Calculated properties

| formula | symmetry | case | theory | remark | calculated band gap Eg [eV] | expt. |
|---|---|---|---|---|---|---|
| cubic CsK2Sb | - | external pressure of 4.5 GPa | GLLB-SC | - | 3.24 | CsK2Sb (cubic, Fm-3m): band gap 1.0 eV (p-type photocathode) |
| half-Heusler TiCoSb | F-43m | under biaxial strain of -1.2% in the (001) plane | hybrid DFT (HSE06) | - | 1.49 | - |
| Al2NP | R3m | -2.4% biaxial strain in the (0001) plane | HSEsol | doubtful: the step to a band edge, which was taken from another method's bands, may not hold here | 0.00 | - |
| Al1 Ca1 H1 Si1 | P3m1 | under biaxial strain of -3% in the (0001) plane | HSE06@PBE | - | 0.93 | - |
| ZrHfO4 | I41/a | on the lattice of ZrGeO4 | DFT (PBE) | - | 4.53 | - |
| HfPtSi | F-43m | -0.75% biaxial strain in the (111) plane | GW (G₀W₀@PBE) | - | 1.66 | - |
| Al2 As1 B1 P2 | I-4m2 | - | PBE+D3 | - | 0.73 | - |
| zinc-blende AlP | F-43m | - | GLLB-SC | - | 2.78 | band gap 2.45 eV (zincblende, 298 K, indirect) |
| Be1 Cd1 S1 Se1 | P3m1 | -2.25% biaxial strain parallel to (0001), zero out-of-plane strain | optB86b-vdW | - | 0.78 | - |
| anatase TiO2 | - | external pressure of 5 GPa | GW (G₀W₀@PBE) | - | 3.56 | TiO2 (anatase, I41/amd) at ambient pressure: band gap 3.23 eV |
| Pt | Fm-3m | - | BLYP | - | 0.00 | band gap 0 eV (a metal, no gap) |
| C2 Pd1 Rb2 | P-3m1 | using the K2PdC2 cell parameters | HSE06@PBE | - | 2.65 | C2 Pd1 Rb2 (P-3m1): optical gap 2.77 eV (at the absorption edge's inflection point, at an unstated temperature, by diffuse reflectance, on a powder) |